Computed values

crystal  space group  case  experiment  theory  remark  volume [A^3/atom]
tetragonal Sc4CP2  I4/mmm, #139  -  -  DFT-PBEsol  -  17
Zr2TiGe2  P4/mbm  -  -  DFT-r2SCAN  -  18
rhombohedral Bi2FeSrO6  R3, #146  -  -  DFT-PBEsol  -  14
monoclinic ordered Ga0.375Al0.625As  Cm, #8  [001] axis strained uniaxially by +0.75%  -  PET-MAD-S 1.6+D3(BJ) (machine-learned potential)  -  23
Zr2CuAs2  P63/mmc  -  -  DFT-r2SCAN  -  18
trigonal Cu3Ag2Ru  P3m1, #156  (0001) in-plane biaxial strain of +1.2%  -  DFT-PBEsol  -  14
ZrTe2  P63mc  -  -  rev-vdW-DF2  -  30
Rb2GeBr2I2  I4/mmm  +1% biaxial strain in the (001) plane  -  PET-OMat-S (machine-learned potential)  -  42
tetragonal Zn2V3  I4/mmm, #139  [110] axis strained uniaxially by +1%  -  PET-MAD-S 1.6 (machine-learned potential)  -  13
CuAu I  -  (100) in-plane biaxial strain of -3%  unstrained CuAu (P4/mmm): volume 14.39 Å³/atom (diffraction)  DFT-HSE06  -  15
Pb3ZrTi2O9  P4/mmm  at 1.5 GPa  -  SevenNet-l3i5 (machine-learned potential)  -  13
monoclinic C6H4S4  P21/c, #14  under 6 GPa pressure  C6H4S4 (P21/c) at ambient pressure: volume 13.96 Å³/atom (150 K, diffraction)  rVV10  -  11
trigonal Ni3Co4Ag  P3m1, #156  -  -  PET-OMat-S (machine-learned potential)  -  12
AlMn2B2 MAB phase  -  [001] axis strained uniaxially by +2%  unstrained AlMn2B2 (Cmmm): volume 9.35 Å³/atom (diffraction)  HISS  doubtful: the cells may be in different spin or electronic states, so their differences needn't come from the stated change  10
beta-GaAgO2  -  (100) in-plane biaxial strain of -0.5%  unstrained GaAgO2 (Pna21): volume 13.59 Å³/atom (293 K, diffraction)  PET-OMat-S (machine-learned potential)  -  14
4H-Ge  -  -  Ge (Fd-3m): volume 22.63 Å³/atom (diffraction)  DFT-PBEsol  -  23
hexagonal Re3Se2Te4  P-6m2, #187  -  -  rVV10  -  26
C30H12O4  P-1  at 6 GPa  C30H12O4 (P-1) at ambient pressure: volume 9.88 Å³/atom (298 K, diffraction)  r2SCAN+rVV10  -  8
ZnGeO3  Pnma  -  -  DFT-r2SCAN  -  9
monoclinic C6H18SSi2  C2/c, #15  under 8 GPa pressure  C6H18SSi2 (C2/c) at ambient pressure: volume 10.43 Å³/atom (100 K, diffraction)  rVV10  -  7
1T-TaS2  P-3m1  -  TaS2 (Fmm2): volume 35.06 Å³/atom (diffraction)  DFT (LDA)  -  18
hexagonal Ti2Se  P63/mmc, #194  -  Ti2Se (Pnnm): volume 16.46 Å³/atom (diffraction)  HSEsol  -  17
anti-ThCr2Si2-type BiGd2O2  -  (001) in-plane biaxial strain of +1%  -  DFT-HSE06  -  21
Cs2AgBiBr6  Fm-3m  +3% biaxial strain in the (111) plane  -  TPSS  -  39
Sr6TaSe8  Fm-3m  -  -  DFT (LDA)  -  29
orthorhombic Hf3SiO  Cmcm, #63  -  -  DFT-r2SCAN  -  16
β-Cr2N  P-31m, #162  [0001] axis strained uniaxially by -2.4%  unstrained Cr2N (P-31m): volume 9.97 Å³/atom (diffraction)  rMS-RPBEl  -  10
GaSeO  P1  -  -  rev-vdW-DF2  -  17
orthorhombic Ti4ZnCaO8  Amm2, #38  -  -  DFT-PBEsol  -  10
cubic WSr3O6  Fm-3m, #225  under 3 GPa pressure  -  DFT (LDA)  -  14
monoclinic Ti6Sb2O  C2/m, #12  -  -  DFT-r2SCAN  -  16
hexagonal ordered Cs2RbSb0.5P0.5  P-6m2, #187  -  -  DFT-HSE06  -  49